Compound, Space group, System, Method, Remark, Result, experiment
Ga3AlSb4, No. 8, -, GGA-PBEsol, doubtful: the gap is so narrow that the bands may be crossed or inverted, computed energy gap 0.11 eV, -
Cd2SnSiN4, No. 7, +1.5% shear strain between [010] and [001], r2SCAN+rVV10, -, hole eff. mass (directional harmonic avg.) 0.515 m_e, -
RhCo2Ni, Pmm2, +1.2% uniaxial strain along [010], GGA-PBE, -, computed energy gap 0.00 eV, -
Ca2LaRuO6, No. 148, -, GGA-PBEsol, not the ground state, minimum optical phonon frequency ω_min at the Γ point (imaginary modes negative) 129.1 cm-1, -
BaSrZrHfO6, Pmmm, at 10 GPa, SevenNet-l3i5+D3(BJ) (machine-learned potential), -, volume 13.8 Å³/atom, -
AuCuSnIn, No. 156, -, PET-MAD-S 1.6 (machine-learned potential), -, minimum optical phonon frequency ω_min at the Γ point (imaginary modes negative) 76.75 cm-1, -
PtAu2CoSi4, Pm, on the lattice of PtPd2CoSi4, GGA-PBEsol, -, electronic density of states near the Fermi level (within about 0.2 eV) 0.365 states/eV per atom, -
HfMoS5, I4mm, at 2 GPa, GGA-PBE, -, cell length a 6.464 Å; lattice constant c 11.26 Å; density 3.068 g cm⁻³; average nearest-neighbor distance 2.269 Å; shortest center-to-vertex distance in the S coordination polyhedron 2.192 Å; longest S bond length in the first coordination shell 2.411 Å, -
TiTaC2, No. 123, +2% uniaxial strain along [100], r²SCAN, -, minimum optical phonon frequency ω_min at the Γ point (imaginary modes negative) 233.7 cm-1, -
PtNi3Ge4, No. 123, -, PET-OMat-S (machine-learned potential), -, C11 123.5 GPa; C12 117.4 GPa; C13 114.2 GPa; C33 125.8 GPa; C44 -12.77 GPa, -
Cd2SSe, P63mc, on the lattice of Hg2SSe, GGA-PBEsol, -, average nearest-neighbor distance 2.579 Å; mean bond length between the Cd site and its 4 nearest neighbours 2.607 Å, -
β-silicon nitride, -, -3% uniaxial strain along [1-100], GFN1-xTB (tight binding), -, volume 11.2 Å³/atom, "unstrained Si3N4 (P63/m): volume = 10.39 Å³/atom (200 K, diffraction)"
NbMo2CN2, P3m1, +1.5% shear strain between [0001] and [11-20], r²SCAN, -, electronic density of states near the Fermi level (within about 0.2 eV) 0.320 states/eV per atom, -
CoNiSi2, No. 123, -3.6% biaxial strain in the (100) plane, PET-OMat-S (machine-learned potential), -, ΔE vs. the undeformed cell 6.921 meV per atom; ⟨σ_∥⟩ (tension positive) -2.396 GPa, -
tantalum nitride (TaN), No. 189, -1.5% biaxial strain in the (0001) plane, GGA-PBEsol, -, lattice strain perpendicular to the (0001) planes 0.772 %, -
ReC2, No. 194, -, r²SCAN, doubtful, average nearest-neighbor distance 2.117 Å, -
titanium nitride (TiN), -, on the lattice of HfN, GGA-PBEsol, -, electronic density of states near the Fermi level (within about 0.2 eV) 0.540 states/eV per atom; average v_F 5.832 10⁵ m/s, -
InGa2B3N6, No. 156, at 3 GPa, GGA-PBE, -, hole eff. mass (directional harmonic avg.) 0.994 m_e, -
Fe2Pt3Ni3, No. 99, -, PET-OMat-S (machine-learned potential), -, volume 13.0 Å³/atom, -
NaCuNb2O6, No. 146, -, LDA, -, volume 11.0 Å³/atom, -
WMo3N4, No. 12, -, GGA-PBEsol, -, electronic density of states near the Fermi level (within about 0.2 eV) 0.439 states/eV per atom, -
Ba2YCu3O8, P4/mmm, +1% biaxial strain in the (001) plane, r²SCAN, -, lattice strain perpendicular to the (001) planes -0.697 %, -
molybdenum phosphide (MoP), No. 225, -, WC, -, volume 14.9 Å³/atom, MoP (P-6m2): volume = 14.35 Å³/atom (diffraction)
aluminum nitride (AlN), No. 194, +1.5% uniaxial strain along [11-20], revTPSS, -, minimum optical phonon frequency ω_min at the Γ point (imaginary modes negative) 165.3 cm-1, -
CsCl-type rubidium iodide, No. 221, -1% biaxial strain in the (001) plane, RPBE, -, volume 49.8 Å³/atom, unstrained RbI (Fm-3m): volume = 49.21 Å³/atom (diffraction)
GaAlAsSb, No. 25, -2% biaxial strain in the (001) plane, SevenNet-0+D3(BJ) (machine-learned potential), -, minimum optical phonon frequency ω_min at the Γ point (imaginary modes negative) 74.96 cm-1, -
Mg4SnGeSi2N8, No. 1, -1% uniaxial strain along [001], MACE-MPA-0 (machine-learned potential), -, volume 12.0 Å³/atom, -
lithium gallate (LiGaO2), No. 123, -1.6% uniaxial strain along [001], HSE06@PBE, -, computed energy gap 3.52 eV, "unstrained LiGaO2 (orthorhombic, Pna21): band gap = 5.6 eV"
In2Ga2S3Se, No. 156, -, PBE+D3(BJ), -, hole eff. mass (directional harmonic avg.) 0.404 m_e, -
Cd3InAlO6, R3m, -, GGA-PBEsol, -, ΔH_f -1.40 eV per atom, -
Al5P3As2, I-4m2, -, PBEsol+D3(BJ), -, C13 63.73 GPa; C33 119.9 GPa; C44 55.97 GPa; Poisson's ratio (Voigt–Reuss–Hill average) 0.279; empirically predicted hardness H_V 6.468 GPa; polycrystalline longitudinal sound velocity 6.872 km/s, -
MoSeTe, No. 186, -, PBE+D3(BJ), -, cell length a 3.386 Å; lattice constant c 13.17 Å; density 7.683 g cm⁻³; average nearest-neighbor distance 2.596 Å; shortest center-to-vertex distance in the Te coordination polyhedron 2.712 Å; longest Te bond length in the first coordination shell 2.712 Å, -